First-principles data

Compound; Symmetry; System; Theory; Remark; Result; expt.
Ir1 O4 Ta1; I4_1md; -; r²SCAN; -; "mass density 10.66 g/cm³; energy relative to competing phases 95 meV atom⁻¹; cohesive energy per atom 6.47 eV/atom"; -
Cu1 In1 Ti2; P4/mmm; -; r²SCAN; -; "largest local moment 0.76 Bohr magnetons; volume magnetization μ0M 0.00 T; spin polarization ratio at the Fermi energy (absolute value) 0.00 %; magnetic energy difference ΔE = E_other − EFM (lowest-energy other order) -11 meV per magnetic atom"; -
N5 Th6; C2/m; -; r²SCAN; -; volume 18.9 Å3/atom; -
In1 Ni1 Sb1; F-43m; (331) surface plane, spin-paired calculation; r2SCAN+rVV10; -; surface formation energy 0.91 J/m^2; -
Cd1 Cu2 Se2 Si1 Te2; C2; temperature: 300, bands: hse06, carriers: holes, doping: 19; r2SCAN's bands fitted to HSE06's (with spin-orbit coupling); -; E_CBM − E_VBM of the bands used (HSE06+SOC) 1.23 eV; -
Nb5Ge3C; P63/mcm; -; r²SCAN; -; incompressibility 195 GPa; -
C15 PrPt2; -; -; Meep, on r2SCAN; -; "dense L/S contrast of the mask 95.2 %; mask ΔBF between two pitches 6.6 nm"; -
Bi2 Ca3 O1; Cmcm; -; HSE; with spin-orbit coupling; energy relative to competing phases 31 meV atom⁻¹; -
O5 Sc2 Ti1; Cmc2_1; -; r²SCAN; -; "ε∞ 4.40; frequency of the lowest-lying optical mode 113 cm^-1; ω_max(Γ) with LO–TO splitting 856 cm^-1; reciprocal effective permittivity for polarons (1/ε∞ − 1/ε0) 0.174"; -
In1 La2; P6_3/mmc; -; GGA-PBEsol; -; magnetization M 0.00 μB per atom; -
trirutile-type MgTa2O6; -; -; Boltzmann equation in r2SCAN; -; "relative coherence contribution to the lattice thermal conductivity at 300 K (r2SCAN) 8.04 %; mean fractional phonon linewidth ⟨Γ/ω⟩ at T = 300 K from r²SCAN 3.1 %; Tr(κL)/3 at 300 K from DFT (r2SCAN) and the Boltzmann transport equation 6.78 W m⁻¹ K⁻¹"; -
zircon-type TmPO4; -; -; r2SCAN+rVV10; -; volume 11.4 Å3/atom; volume 11.62 Å³/atom (diffraction)
Mn3 O4 Rb2; Ibam; (001) surface plane; r²SCAN; -; VBM depth below vacuum 1.37 eV; -
MnGeO3; C2/c; -; r2SCAN+U; -; "largest local moment 4.22 Bohr magnetons; volume magnetization μ0M 0.00 T; magnetic energy difference ΔE = E_other − EFM (lowest-energy other order) -15 meV per magnetic atom"; ordered moment 4.29 μB (for Mn, 4 K, neutron powder diffraction)
Ge1 Si1 Zr1; C2/c; -; anisotropic Eliashberg theory in r2SCAN; -; Tc (anisotropic Eliashberg, r2SCAN, any SOC correction included) 0.5 K; -
Pd3Se8; R-3; -; r²SCAN; -; "relative spread of the superconducting gap over the Fermi surface (r2SCAN, with any SOC correction) 28 %; clean-limit London penetration depth (r2SCAN, with any spin-orbit correction) 87 nm; ξ0 (clean limit, r2SCAN + any SOC correction) 149 nm; r2SCAN λ⟨ω²⟩ with spin-orbit correction where applied 137 meV²; logarithmic moment ω_log of the Eliashberg spectral function at the r2SCAN level, after any spin-orbit correction 11.7 meV"; -